Formula	Space group	Case	Functional	Remark	Magnetic moment per atom [μB/atom]	experiment
Heusler Fe<sub>2</sub>MnSi	-	-	PBEsol	-	0.75	saturation moment per atom 0.575 μB (saturation magnetization)
W<sub>2</sub>MnMgO<sub>8</sub>	P-1, no. 2	2/2 superlattice	r²SCAN	not the ground state	0.42	-
InCuYTbC	Pmmm, no. 47	3/3 superlattice	HSE06	-	1.25	-
Co<sub>4</sub>NbTi	F-43m, no. 216	1/1 superlattice	PBEsol	-	0.20	-